Calculated properties

## tetragonal Ag₂CdSnTe₄ [I4̄2m]
TM results
V/N: 33.0 Å³ per atom

## Sr3Bi2Se6 [R-3m]
rVV10 results
elastic stiffness constant C13: 28.18 GPa
elastic stiffness constant C33: 56.19 GPa
elastic stiffness constant C44: 30.26 GPa
ν_VRH: 0.254

## LiTiPtTl [F-43m]
PET-OMat-S (machine-learned potential) results
polycrystalline shear modulus in the Voigt-Reuss-Hill approximation: 41.53 GPa
Young's modulus (Voigt–Reuss–Hill average): 111.5 GPa
elastic stiffness constant C11: 143.6 GPa
elastic stiffness constant C12: 105.0 GPa
elastic stiffness constant C44: 68.94 GPa
ν_VRH: 0.342

## tetragonal AgCuCdSiSe₄ [I4̄], +2.4% uniaxial strain parallel to [110]
DFT-PBEsol results
lowest optical phonon frequency at Γ (imaginary shown as negative): 30.93 cm^-1

## cubic Ti₆PdPt [Pm3̄]
PET-OMat-S (machine-learned potential) results
lowest optical phonon frequency at Γ (imaginary shown as negative): 121.7 cm^-1

## rhombohedral ordered Rb₂S₀.₅Se₀.₅ [R3̄m]
DFT-PBEsol results
bulk modulus B0: 16 GPa

## tetragonal Nb₂WZn [P4/mmm]
PET-OMat-S (machine-learned potential) results
polycrystalline shear modulus in the Voigt-Reuss-Hill approximation: 68.71 GPa
Young's modulus (Voigt–Reuss–Hill average): 181.9 GPa
elastic stiffness constant C11: 277.6 GPa
elastic stiffness constant C12: 141.4 GPa
elastic stiffness constant C13: 124.0 GPa
elastic stiffness constant C33: 224.3 GPa

## tetragonal ordered BeSe₀.₄Te₀.₆ [I4̄m2]
DFT (r2SCAN) results
V/N: 20.4 Å³ per atom

## tetragonal ZrCuAl₂ [P4/mmm]
DFT (LDA) results
DOS near EF (about ±0.2 eV): 0.379 states/eV per atom
⟨vF⟩: 5.572 10⁵ m/s

## orthorhombic ordered Ba₀.₅Sr₀.₅ [Cmmm]
DFT-PBEsol results
lowest optical phonon frequency at Γ (imaginary shown as negative): 31.20 cm^-1
electron-phonon coupling parameter: 0.219
conduction-electron mean free path at 300 K: 11.69 nm

## tetragonal Sc₂HfZn [P4/mmm]
mBEEF results
V/N: 20.9 Å³ per atom

## tetragonal TaP [I4₁md], (001) in-plane biaxial strain of +1.6%
MACE-MPA-0 (machine-learned potential) results
lowest optical phonon frequency at Γ (imaginary shown as negative): 92.97 cm^-1

## hexagonal HfMoC₂ [P6₃/mmc]
SG4 results
DOS near EF (about ±0.2 eV): 0.032 states/eV per atom

## trigonal HgMn₃Se₃Te [P3m1]
hybrid DFT (HSE06) results
remark: not the ground state
lowest optical phonon frequency at Γ (imaginary shown as negative): 24.11 cm^-1

## RuRh4Co5 [P4/mmm]
PBEsol+SOC results
net magnetic moment μ: 1.40 μ_B/atom

## orthorhombic PbO₂ [Pnnm]
MACE-MPA-0 (machine-learned potential) results
remark: without LO-TO splitting
highest phonon wavenumber at q = 0 (without LO–TO splitting): 600 cm^-1
measured: PbO2 (P42/mnm): highest zone-centre phonon 653 cm⁻¹ (Raman)

## tetragonal RbCsMgBr₄ [I4mm]
DFT (r2SCAN) results
density: 3.724 g/cm^3
⟨dNN⟩: 2.930 Å
lattice constant a: 5.366 Å
c-axis length: 17.41 Å
mean nearest-neighbour distance of Br: 2.680 Å

## tetragonal MoGa₂Al [I4/mmm]
DFT (r2SCAN) results
ΔEf: -0.13 eV/atom

## orthorhombic Ba₂WO₅ [Pnma], +2% uniaxial strain parallel to [001]
DFT (r2SCAN) results
maximum distance from O to its first-shell neighbors: 2.080 Å
average lateral strain: -0.556 %

## α-V₂O₅
revM11 results
calculated minimum vertical band gap: 9.623 eV
measured: smallest direct gap 2.3 eV (powder, diffuse reflectance)

## cubic NiSb₂ [Fm3̄m], lattice parameters set to PtSb₂ values
SevenNet-l3i5 (machine-learned potential) results
lowest optical phonon frequency at Γ (imaginary shown as negative): -58.43 cm^-1

## monoclinic AgAuAs₂O₄ [Pm]
EV93 results
average electronic part of the relative permittivity: 6.437
zero-frequency electronic refractive index (directional average): 2.537

## trigonal TaWSSe₃ [P3m1]
r²SCAN+D3(BJ) results
DOS near EF (about ±0.2 eV): 0.437 states/eV per atom

## rhombohedral YNiO₃ [R3̄c], lattice parameters set to LaNiO₃ values
DFT (r2SCAN) results
calculated bandgap energy: 0.00 eV